DFT results

Measurements on Li2MnO3 (C2/m) find an optical gap of 2.03 eV (roughly, at an unstated temperature, from the optical absorption edge). DFT (PBEsol) gives monoclinic Li$_2$MnO$_3$ a computed direct band gap of 1.837 eV.
GLLB-SC gives hexagonal ordered Si$_{0.5}$Ge$_{0.5}$ (P$\bar{6}$m2, hexagonal) (-1.5% biaxial strain in the (10-10) plane, other dimensions held) a computed direct band gap of 0.780 eV.
HSE03 predicts that ScYTa2O8 (C2) has a computed direct band gap of 5.319 eV.
SCAN gives tetragonal ordered PbZr$_{0.5}$Ti$_{0.5}$O$_3$ (P4mm, tetragonal) a computed direct band gap of 3.208 eV.
PBE0 predicts that rhombohedral Ag$_2$VNbO$_6$ (R3, rhombohedral) (on the lattice of Ag2TaNbO6) has a computed direct band gap of 3.799 eV.
HSE06@PBE predicts that trigonal Bi$_5$SbSe$_2$Te$_7$ (P3m1, trigonal) (+1% biaxial strain in the (0001) plane, other dimensions held) has a computed direct band gap of 0.338 eV.
HSEsol gives a sheet of Hf2TiSnS8 (+1.5% uniaxial strain in its plane, at right angles to a shortest lattice vector, other dimensions held) a computed direct band gap of 1.764 eV.
In experiments on Mg0.5Zn0.5O (alloy, P63mc), the band gap is 4.5 eV (film). DFT (PBE) gives trigonal ordered Mg$_{0.5}$Zn$_{0.5}$O (P3m1, trigonal) a computed direct band gap of 1.717 eV.
HSE06@PBE predicts that Ga2Al2PAs3 (Cm) (+2% uniaxial strain along [100], other dimensions held) has a computed direct band gap of 1.733 eV.
DFT (PBE) predicts that tetragonal ordered Zn$_{0.5}$Hg$_{0.5}$Te (P$\bar{4}$m2, tetragonal) (+1.5% biaxial strain in the (001) plane, other dimensions held) (remark: doubtful: the gap is so narrow that the bands may be crossed or inverted) has a computed direct band gap of 0.055 eV.
GLLB-SC gives ZrSn4S10 (P-3m1) (-0.8% biaxial strain in the (0001) plane) a computed direct band gap of 2.384 eV.
DFT (PBE) predicts that rhombohedral ordered PbS$_{0.75}$Se$_{0.25}$ (R$\bar{3}$m, rhombohedral) (-2.4% uniaxial strain along [0001]) has a computed direct band gap of 0.419 eV.
GFN1-xTB (tight binding) gives trigonal ZrSi$_3$C$_4$ (P3m1, trigonal) a computed direct band gap of 0.828 eV.
PBE+D3(BJ) gives trigonal ordered Cd$_{0.25}$Mg$_{0.75}$S$_{0.625}$Se$_{0.375}$ (P3m1, trigonal) (+3% biaxial strain in the (0001) plane, other dimensions held) a computed direct band gap of 1.369 eV.
As measured, unstrained CdF2 (Fm-3m) has a smallest direct gap of 8.4 eV. DFT (PBE) gives CdF2 (Fm-3m) (on the lattice of HgF2) a computed direct band gap of 3.177 eV.
hybrid DFT (HSE06) predicts that cubic ordered Al$_{0.75}$In$_{0.25}$As (P$\bar{4}$3m, cubic) has a computed direct band gap of 2.115 eV.
DFT-LDA predicts that rhombohedral Ag$_3$NaCl$_2$Br$_2$ (R$\bar{3}$m, rhombohedral) (at 1 GPa) has a computed direct band gap of 0.971 eV.
GW (G0W0@PBE) predicts that HfSnO4 (Cmmm) has a computed direct band gap of 4.033 eV.
hybrid DFT (HSE06) gives CdMg3S4 (P4mm) a computed direct band gap of 1.502 eV.
DFT (r2SCAN) gives ZnHgSeTe (Pmm2) (-1% biaxial strain in the (100) plane) a computed direct band gap of 0.206 eV.
HSE06@PBE predicts that a two-dimensional crystal of SnBi$_2$Te$_4$ has a computed direct band gap of 1.156 eV.
When MgO (Fm-3m) at ambient pressure is measured, the band gap is 7.8 eV. GW (G0W0@PBE) gives MgO (Fm-3m) (at 6 GPa) a computed direct band gap of 7.764 eV.
r2SCAN+D3(BJ) gives rhombohedral ordered InSe$_{0.75}$S$_{0.25}$ (R3m, rhombohedral) (-0.8% biaxial strain in the (0001) plane) a computed direct band gap of 0.774 eV.
In the lab, TiO2 (anatase, I41/amd) shows a smallest direct gap of 3.5 eV. DFT-LDA gives baddeleyite-type TiO2 (P21/c) a computed direct band gap of 2.187 eV.